r2SCAN+U+rVV10 predicts that TlW2Cl7 (P42/mmc) has a density of 5.63 g/cm³ and an energy above competing phases of 75 meV/atom. r2SCAN+rVV10 gives RbAu2Br6Cl (Cc) (no spin) a formation energy of -0.60 eV/atom. PBE gives ScCrHfO5 (Cc) a density of 6.19 g/cm³ and a cohesive energy of 6.71 eV/atom. PBE predicts that MgTe2 (Pnnm) has a density of 5.00 g/cm³, an energy above competing phases of 44 meV/atom and a cohesive energy of 2.65 eV/atom. r2SCAN+rVV10 predicts that Eu2PO3N (C2/m) has a magnetic moment of 2.00 μB/atom. r2SCAN+rVV10 predicts that Tl2HgSiSe4 (I-42m) has a density of 7.39 g/cm³, an energy above competing phases of -1 meV/atom and a cohesive energy of 3.11 eV/atom. When it is measured, the density is 7.39 g/cm³ (tetragonal, X-ray density). r2SCAN+U predicts that LiMnCrO4 (Imma) has a formation energy of -2.23 eV/atom. r2SCAN+U predicts that Tl2AuCrF6 (Fm-3m) has a density of 7.82 g/cm³ and an energy above competing phases of 162 meV/atom. HSE06 predicts that NaSr2LaTe4 (P2/m) has a theoretical band gap of 1.69 eV. r2SCAN+rVV10 predicts that NbOBr2 (P-1) has a theoretical band gap of 1.02 eV. r2SCAN+U predicts that CoRuCl6 (R-3) has a formation energy of -0.77 eV/atom. PBE gives AgTa2F12 (P-1) a volume of 17.9 Å³/atom. PBE predicts that LaSI (Cmcm) has a theoretical band gap of 2.83 eV. HSE06 gives α-RbYW2O8 a theoretical least direct gap of 5.23 eV, a density of 6.91 g/cm³ and an energy above competing phases of -4 meV/atom. PBE gives CdIBr (P3m1) a density of 4.63 g/cm³, an energy above competing phases of 26 meV/atom and a cohesive energy of 1.87 eV/atom. r2SCAN+rVV10 predicts that HgB2S4 (P-1) has a volume of 21.7 Å³/atom. r2SCAN gives Li5TlSn (R3m) a formation energy of -0.37 eV/atom. the Bethe-Salpeter equation (on r2SCAN's bands) gives LuOCl (R-3m) a binding energy of the lowest singlet exciton by the Bethe-Salpeter equation of 1.194 eV. r2SCAN predicts that U4FeSi3 (I4/mcm) has a largest atomic moment of 2.95 μB, a magnetisation of 0.11 T, a size of the spin polarisation at Fermi level of 28 % and a lead of parallel spins over the best other order of 12 meV per magnetic atom. r2SCAN gives BaNd2MgO5 (Immm) a volume of 14.9 Å³/atom. r2SCAN+U gives K3Ru2Cl9 (R3) a formation energy of -1.41 eV/atom. r2SCAN predicts that Zr4CdGa2 (Cmmm) has a volume of 19.9 Å³/atom. PBE predicts that MnCoP (Pnma) has a magnetic moment of 0.99 μB/atom. As measured, it has a net moment of 1.01 μB/atom (from the magnetisation). r2SCAN gives HfPtGa (P63/mmc) a density of 14.51 g/cm³, a cohesive energy of 5.91 eV/atom and a states at Fermi level of 0.489 per eV per atom. PBE gives TiO2(B) a density of 3.63 g/cm³ and a cohesive energy of 6.90 eV/atom. As measured, it has a density of 3.73 g/cm³ (TiO2(B), monoclinic). As measured, TiO2 (phase not stated) has a cohesive energy of 1913 kJ/mol (standard enthalpy of atomisation at 298 K). G0W0@r2SCAN (with r2SCAN's spin-orbit coupling added) predicts that SrBiO2Cl (P21/m) has a theoretical least direct gap by G0W0 with spin-orbit coupling of 5.57 eV and a theoretical excess of the least direct gap over the band gap by G0W0 with spin-orbit coupling of 0.40 eV. r2SCAN predicts that HfZrNi2P2 (P-3m1) has a density of 8.55 g/cm³, a cohesive energy of 5.89 eV/atom and a states at Fermi level of 0.54 per eV per atom. r2SCAN+U predicts that CoTcCl6 (R-3) has a formation energy of -0.96 eV/atom. AFQMC on the volume (with the RPA's size correction and r2SCAN's curve) predicts that AlB4O6N (F-43m) has a volume by AFQMC of 7.51 Å³ per atom and a bulk modulus by AFQMC of 278 GPa. PBE predicts that CaCO3 (Pnma) has a theoretical least direct gap of 4.77 eV. r2SCAN predicts that Rh5B4 (P63/mmc) has a density of 9.57 g/cm³, a cohesive energy of 6.19 eV/atom and a states at Fermi level of 0.43 per eV per atom. In the lab, Rh5B4 (P63/mmc) shows a density of 9.6 g/cm³ (hexagonal, theoretical density from lattice). r2SCAN predicts that BaTaWO6 (P2/m) (no spin) has a density of 8.35 g/cm³, a cohesive energy of 6.77 eV/atom and a states at Fermi level of 0.159 per eV per atom.